DFT results

[DFT (r2SCAN)] Ni3Cu3Zn2B (nickel copper zinc boride) [P-62m, hexagonal]: volume = 11 Å³ per atom
[DFT (r2SCAN)] Mg2Ir12P7 (magnesium iridium phosphide) [P-6, hexagonal]: volume = 14 Å³ per atom
[DFT (r2SCAN)] KWSbO6 [Ima2, orthorhombic]: volume = 15 Å³ per atom
[DFT (r2SCAN)] Y2CuGe3 [Pmm2]: volume = 20 Å³ per atom
[DFT (r2SCAN)] LiEu2Al(CN2)4 [C2/c, monoclinic]: volume = 14 Å³ per atom
[r2SCAN+rVV10] intermetallic CsTl6Bi2 [P4/mmm, tetragonal]: volume = 34 Å³ per atom
[DFT (r2SCAN)] Ca2N2I [C2/c, monoclinic]: volume = 20 Å³ per atom
[DFT (r2SCAN)] CsSr2PaO5 (cesium strontium protactinium oxide) [Immm, orthorhombic]: volume = 19 Å³ per atom
[DFT (r2SCAN)] intermetallic Ca3Ni2Ga4 [C2/m, monoclinic]: volume = 20 Å³ per atom
[DFT (r2SCAN)] Tl2PO3 [Pbca, orthorhombic]: volume = 19 Å³ per atom
[r2SCAN+rVV10] Rb2PbTeS [P21/m, monoclinic]: volume = 41 Å³ per atom
[DFT (r2SCAN)] Y6NiRu5 [Cmmm]: volume = 19 Å³ per atom
[DFT (r2SCAN)] TiCoSi (titanium cobalt silicide) [P-62m, hexagonal]: volume = 13 Å³ per atom
[r2SCAN+rVV10] CrPTeS3 [C2/m, monoclinic]: volume = 23 Å³ per atom
[DFT (r2SCAN)] Sc3Rh4As4 (scandium rhodium arsenide) [Immm, orthorhombic]: volume = 16 Å³ per atom
[r2SCAN+rVV10] RbLuMgS3 [Cmcm]: volume = 26 Å³ per atom
[DFT (r2SCAN)] Ti8V2Fe [C2/m]: volume = 16 Å³ per atom
[r2SCAN+rVV10] K2ZnSnBr6 (potassium zinc tin bromide) [R3, rhombohedral]: volume = 35 Å³ per atom
[DFT (r2SCAN)] NaBiCu2O4 (sodium bismuth copper oxide) [P4/nmm, tetragonal]: volume = 14 Å³ per atom
[r2SCAN+U+rVV10] RbMnSbI6 [P312]: volume = 44 Å³ per atom
[DFT (r2SCAN)] intermetallic Ag7Ga [Fm-3m, cubic]: volume = 17 Å³ per atom
[r2SCAN+rVV10] C3H6N10O2 [Pc]: volume = 10 Å³ per atom [lab value: volume = 10.40 Å³/atom (153 K, diffraction)]
[r2SCAN+rVV10] BaAgS2 [P4/mmm]: volume = 26 Å³ per atom
[r2SCAN+U] RbCrP2O7 [P21/c]: volume = 13 Å³ per atom [lab value: volume = 13.28 Å³/atom (298 K, diffraction)]
[DFT (r2SCAN)] Ti2Mo2Rh [I4/mmm]: volume = 15 Å³ per atom
[DFT (r2SCAN)] intermetallic LaNi2GaSn [P4/nmm, tetragonal]: volume = 19 Å³ per atom
[DFT (r2SCAN)] Ta4FeB (tantalum iron boride) [P4/mcc, tetragonal]: volume = 15 Å³ per atom
[DFT (r2SCAN)] Mn2RuAs (manganese ruthenium arsenide) [F-43m, cubic]: volume = 14 Å³ per atom
[r2SCAN+rVV10] K2CeBiS4 (potassium cerium bismuth sulfide) [P2/m, monoclinic]: volume = 27 Å³ per atom
[r2SCAN+rVV10] Sr2AgN [R3m]: volume = 24 Å³ per atom
[DFT (r2SCAN)] intermetallic Mg5PtAg4 [P4/mmm, tetragonal]: volume = 18 Å³ per atom
[DFT (r2SCAN)] KTl2Np3O12 (potassium thallium neptunium oxide) [R-3m, rhombohedral]: volume = 17 Å³ per atom